DFT results

MnPtF<sub>6</sub> (R-3) by r2SCAN+U => mean atomic volume 13.2 Å^3/atom; vs lab value: volume = 13.30 Å³/atom (diffraction)
CsCu<sub>5</sub>S<sub>3</sub> (Pmma) by r2SCAN => net spin moment 0.00 Bohr magnetons per atom
Li<sub>3</sub>Cu<sub>13</sub> (Amm2) by r2SCAN => density 7.60 g/cm³, energy above the convex hull of competing phases 17 meV/atom, cohesive energy of the solid 3.46 eV per atom, electronic DOS g(E<sub>F</sub>) 0.30 per eV per atom
FeSi (P6/mmm) by r2SCAN => E<sub>form</sub> -0.15 eV per atom; vs lab value: FeSi (FeSi type, P213): formation enthalpy = -19.2 kcal/mol, or -0.416 eV/atom
BaSn<sub>3</sub>O<sub>4</sub> (P-62c) by HSE06 => calculated E<sub>g</sub>^dir 2.58 eV, density 5.92 g/cm³, energy above the convex hull of competing phases 34 meV/atom
Fe<sub>8</sub>Co (3 3 2) surface (I4/mmm) by r2SCAN => work function φ 4.12 eV
Sc<sub>12</sub>Co<sub>6</sub>Al (Im-3), temperature: 300 by Boltzmann equation in r2SCAN (remark: without scattering by electrons or spins; metallic, and in good metals electrons carry most of the heat; the lattice part leaves out scattering by electrons, so may be too high) => orientation-averaged phonon thermal conductivity at 300 K from r²SCAN Boltzmann transport calculations 2.58 W/m·K, smallest eigenvalue of the κ<sub>L</sub> tensor at 300 K (r2SCAN-BTE) 2.58 W/m·K, anisotropy factor κ<sub>lat</sub>(max)/κ<sub>lat</sub>(min) at T = 300 K from the BTE with the r2SCAN meta-GGA 1.00
Cr<sub>3</sub>GeN (P-42<sub>1</sub>m) by PBEsol (remark: the magnetic order is undecided) => largest local moment 0.40 μ_B, spontaneous magnetization 0.10 T, modulus of the electron spin polarization P(E<sub>F</sub>) 15 %
alpha-RbN3 (I4/mcm), (100) surface by r2SCAN+rVV10 => surface energy per unit area 0.31 J/m2
Hf<sub>2</sub>ZrN<sub>4</sub> (Cmcm) by r2SCAN => shear modulus of elasticity 139 GPa, elastic modulus 351 GPa
Lu<sub>4</sub>Hf<sub>3</sub>O<sub>12</sub> (P-1) by HSE06 => calculated energy band gap 6.14 eV
SiAsS (C2/m) by r2SCAN+rVV10 => shear modulus of elasticity 19 GPa, elastic modulus 46 GPa
ZnIn2GeN4 (I-42m) by HSE06 => calculated E<sub>g</sub>^dir 1.54 eV
HfNbO4 (100) surface (I41md, tetragonal) by r2SCAN => surface energy per unit area 0.94 J/m2
ThCu<sub>2</sub>Ge<sub>2</sub> (I4/mmm) by r2SCAN => density 9.55 g/cm³, energy above the convex hull of competing phases -48 meV/atom, cohesive energy of the solid 4.81 eV per atom, electronic DOS g(E<sub>F</sub>) 0.31 per eV per atom
Zn2Sn2As3P (C2) by r2SCAN => shear modulus of elasticity 38 GPa, elastic modulus 94 GPa
CdZnSe2 (P-4m2) by r2SCAN+rVV10 => mean atomic volume 25.3 Å^3/atom
Mg<sub>2</sub>GaSbN<sub>4</sub> (Pc) by G0W0 from r2SCAN, before the exciton => calculated E<sub>g</sub> (G0W0, no excitonic correction) 3.26 eV
Zr<sub>4</sub>MnCu (2 1 0) surface (P4/mcc) by r2SCAN => surface energy per unit area 1.98 J/m2
Mn2Fe5Al (P4/mmm), (112) surface by r2SCAN => work function φ 4.72 eV
DyFe6GaGe5 (P-6m2, hexagonal), double counting: fixed, bands: r2scan, kelvin: 600 by r2SCAN+DMFT at 600 K with a fixed double counting (remark: 4f levels left out) => magnetic-ion contribution to the states at the poorer edge of the DMFT gap (0 if there is no gap or a wide band sets it) 0.00 %
Co4Ga3Ge (Im-3m) by r2SCAN => calculated energy band gap 0.00 eV
PbF<sub>2</sub> (Fm-3m) by r2SCAN => compression modulus 77 GPa; vs lab value: bulk modulus = 63 GPa (cubic, 296 K, adiabatic)
Zr<sub>3</sub>Te<sub>2</sub> (I4/mmm) by optB86b-vdW => net spin moment 0.00 Bohr magnetons per atom